First-principles data

Li3PO4 in No. 62, (010)-plane biaxial strain: +3%
functional: HSE06
calculated bandgap: 7.59 eV
measured: unstrained Li3PO4 (Pnma): optical gap = 8.16 eV (single crystal, 293 K, optical absorption edge at K = 100 cm-1)

Ba2MnSO6 in P4/mmm
functional: HSE06
remark: not the ground state
calculated bandgap: 0.00 eV

CO2-III in Cmce, +1.5% biaxial strain in the (010) plane
functional: r2SCAN+D4
calculated bandgap: 7.30 eV

NbMo5Ir2 in No. 115
functional: LDA
calculated bandgap: 0.00 eV

MnRuRhGa in R3m, at 12 GPa
functional: HSE06
calculated bandgap: 0.00 eV

stannite Cu2HgSiTe4 in I-42m, at 4 GPa
functional: HSE06
calculated bandgap: 0.96 eV

BaCaSn2O6 in R32
functional: HSE06
calculated bandgap: 3.34 eV

BiSe2 in C2/m, -2.4% uniaxial strain along [010]
functional: HSE06+D3
calculated bandgap: 1.26 eV

Hf3S5Se in No. 8, sheared by +2.25% between the [010] and [100] axes
functional: PBEsol0
calculated bandgap: 2.23 eV
measured: unstrained Hf3S5Se (alloy, P-3m1): band gap = 1.73 eV (300 K, optical absorption edge)

CoRh6Au in No. 123
functional: HSE06
remark: not the ground state
calculated bandgap: 0.00 eV

Y4HfSi3O14 in R-3m
functional: PBEsol
calculated bandgap: 3.89 eV

RbIBr in No. 8, lattice parameters set to CsIBr values
functional: HISS
calculated bandgap: 2.33 eV

Hf2Ti3CN4 in I4mm
functional: r²SCAN
calculated bandgap: 0.00 eV

ScHfBi in I4/mmm
functional: r²SCAN
calculated bandgap: 0.00 eV

InScAl2N4 in No. 156
functional: GW (G₀W₀@HSE06)
calculated bandgap: 3.05 eV

Ba2NiPtO6 in P3m1
functional: DD-PBE0
calculated bandgap: 2.40 eV

SiBr3 in No. 148
functional: HLE16
calculated bandgap: 4.45 eV

YV2Ru3 in P4/mmm
functional: LDA
calculated bandgap: 0.00 eV

SrMoPO2 in No. 123
functional: HSE06
calculated bandgap: 0.00 eV

Zr3SiN in No. 63
functional: MGGAC
calculated bandgap: 0.00 eV

MgPd5Ga2 in No. 139, lattice parameters set to MgPd5Cd2 values
functional: HISS
calculated bandgap: 0.00 eV

Co5Al3 in P3m1, on the lattice of Cu5Al3
functional: PBEsol
calculated bandgap: 0.00 eV

Li2BaCd2Ge2 in R-3m, +2% uniaxial strain along [1-100]
functional: r²SCAN
calculated bandgap: 0.00 eV

Ga6NP5 in P3m1, +1% biaxial strain in the (0001) plane, other dimensions held
functional: HSE06
calculated bandgap: 0.42 eV

Au5Al in No. 59
functional: rev-vdW-DF2
calculated bandgap: 0.00 eV

MgBeSi2As4 in No. 82, (001)-plane biaxial strain: -3%
functional: MN15
calculated bandgap: 3.03 eV

corundum-type Mg4Ta2O9, (11-20)-plane biaxial strain: +1%
functional: rev-vdW-DF2
calculated bandgap: 4.32 eV

SnSiCo6Ge4 in No. 191
functional: MS-PBEl
calculated bandgap: 0.00 eV

Pb2ZnS2Se in No. 36, (001)-plane biaxial strain: -1%
functional: GLLB-SC
calculated bandgap: 2.02 eV

MgZnHg2Te4 in No. 121
functional: B3LYP
calculated bandgap: 1.18 eV

MgLa2TiO6 in No. 148
functional: SCAN
calculated bandgap: 3.73 eV

CdSnCu2O4 in Pmm2
functional: HSE06
remark: doubtful
calculated bandgap: 0.46 eV